PET-OMAD-S (machine-learned potential) predicts that Pb3ZrSn2O9 (Pmm2, #25) (-0.5% biaxial strain in the (001) plane) has a total energy per atom referenced to zero strain of 0.518 meV per atom and an average in-plane stress (tensile positive) of -1.189 GPa.

PBE gives ordered Ga0.5Al0.5Sb (C2/m, #12) (+2% biaxial strain in the (001) plane, other dimensions held) an average in-plane stress (tensile positive) of 2.436 GPa.

PBE gives a 2D form of HfS2 a lowest q = 0 optical phonon frequency ν_opt (minus sign if imaginary) of 148.1 cm^-1.

EAM (force field) gives Fe4Ni (Fmmm, #69) (-0.5% biaxial strain in the (001) plane) a total energy per atom referenced to zero strain of 0.666 meV per atom and an average in-plane stress (tensile positive) of -1.870 GPa.

In the lab, InN (P63mc) shows a bulk modulus of 139 GPa (wurtzite, from measured elastic constants). PBEsol predicts that InN has a bulk modulus of 135 GPa.

WC predicts that AuCuI2 (P3m1, #156) has an effective mass of electrons of 0.09 m₀.

Experiment gives AgI (P63mc) a highest zone-centre phonon of 112 cm⁻¹ (nanostructure, Raman scattering). GFN1-xTB (tight binding) predicts that rocksalt AgI (remark: without LO-TO splitting) has a highest phonon wavenumber at q = 0 (without LO–TO splitting) of 52 cm^-1.

mBJ predicts that AlBN2 (P3m1, #156) has a calculated minimum vertical band gap of 5.998 eV.